First-principles data

Fe₄CoNi₃ (space group P4mm, No. 99), +2% biaxial strain in the (100) plane by PBEsol -> cell length c 14.79 Å, mass per unit volume 8.592 g cm⁻³, avg. NN distance r_NN 2.410 Å, min. Co–1NN distance 2.410 Å, maximum first-shell bond length around cobalt 2.545 Å, relative change in the (100) interplanar spacing -1.106 %
FePdS₂ (space group P6̄m2, No. 187), -2% uniaxial strain along [0001] by PBEsol (remark: doubtful) -> cell length c 7.123 Å, min. S–1NN distance 2.219 Å, maximum first-shell bond length around sulfur 2.230 Å
Sb₂Te₃ (space group R3̄c, No. 167), +2% uniaxial strain along [1-100] by r2SCAN (remark: doubtful) -> cell length c 21.45 Å, avg. NN distance r_NN 2.938 Å, maximum first-shell bond length around antimony 3.313 Å, average transverse strain -0.535 %
Zr₅Te₄ (space group I4/m, No. 87), +1% uniaxial strain along [100] by r2SCAN -> cell length c 3.874 Å, mass per unit volume 6.989 g cm⁻³, avg. NN distance r_NN 2.954 Å, min. Te–1NN distance 2.935 Å, maximum first-shell bond length around tellurium 3.097 Å, average transverse strain -0.337 % [observed: unstrained Zr5Te4 (I4/m): a = 10.766, c = 3.842 Å (293 K, diffraction)]
HfPd₂In (space group P4/mmm, No. 123), -0.75% uniaxial strain along [100] by r2SCAN -> cell length c 6.403 Å, mass per unit volume 11.63 g cm⁻³, avg. NN distance r_NN 2.829 Å, min. In–1NN distance 2.944 Å, maximum first-shell bond length around indium 3.379 Å, average transverse strain 0.304 %
RuCo₂NiAl₄ (space group P4/mmm, No. 123), -1.2% biaxial strain in the (100) plane by PBEsol -> cell length c 2.873 Å, mass per unit volume 6.792 g cm⁻³, avg. NN distance r_NN 2.478 Å, min. Al–1NN distance 2.474 Å, maximum first-shell bond length around aluminum 2.493 Å, relative change in the (100) interplanar spacing 1.145 %
tetragonal Nb₅Ge₃, +0.5% biaxial strain in the (100) plane by r2SCAN -> cell length c 12.09 Å, mass per unit volume 8.372 g cm⁻³, avg. NN distance r_NN 2.634 Å, min. Ge–1NN distance 2.543 Å, maximum first-shell bond length around germanium 3.022 Å, relative change in the (100) interplanar spacing -0.301 % [observed: unstrained Nb5Ge3 (W5Si3 type, I4/mcm): a = 10.14, c = 5.15 Å (phase composition given as NbGe0.54), density 8.55 g/cm³ (X-ray density)]
Mg₂RhCuO₆ (space group R3, No. 146), +2% uniaxial strain along [11-20] by r2SCAN -> cell length c 13.36 Å, mass per unit volume 5.172 g cm⁻³, avg. NN distance r_NN 1.951 Å, min. Rh–1NN distance 1.925 Å, maximum first-shell bond length around rhodium 2.018 Å, average transverse strain -0.651 %
chalcopyrite MgSiAs₂, -1.5% biaxial strain in the (100) plane by HSE06 -> cell length c 10.53 Å, mass per unit volume 3.659 g cm⁻³, avg. NN distance r_NN 2.408 Å, min. Mg–1NN distance 2.602 Å, maximum first-shell bond length around magnesium 2.607 Å, relative change in the (100) interplanar spacing 1.428 % [observed: unstrained MgSiAs2 (I-42d): a = 5.908, c = 10.6 Å]
Lu₃O (space group P6₃/mcm, No. 193), -1.6% biaxial strain in the (10-10) plane by r2SCAN -> cell length c 5.463 Å, mass per unit volume 10.67 g cm⁻³, avg. NN distance r_NN 2.342 Å, min. Lu–1NN distance 2.317 Å, maximum first-shell bond length around lutetium 2.367 Å, relative change in the (101̄0) interplanar spacing 1.202 %
TaV₂C₂ (space group R3̄m, No. 166), -0.8% biaxial strain in the (11-20) plane by r2SCAN -> cell length c 20.87 Å, mass per unit volume 9.287 g cm⁻³, avg. NN distance r_NN 2.051 Å, min. V–1NN distance 2.013 Å, maximum first-shell bond length around vanadium 2.024 Å, relative change in the (112̄0) interplanar spacing 0.443 %
GeSe (space group P6₃/mmc, No. 194), +2.4% biaxial strain in the (10-10) plane by r2SCAN -> cell length c 7.221 Å, mass per unit volume 5.437 g cm⁻³, avg. NN distance r_NN 2.825 Å, min. Se–1NN distance 2.825 Å, maximum first-shell bond length around selenium 2.883 Å, relative change in the (101̄0) interplanar spacing -2.369 % [observed: unstrained GeSe (orthorhombic, Pnma): density 5.52 g/cm³]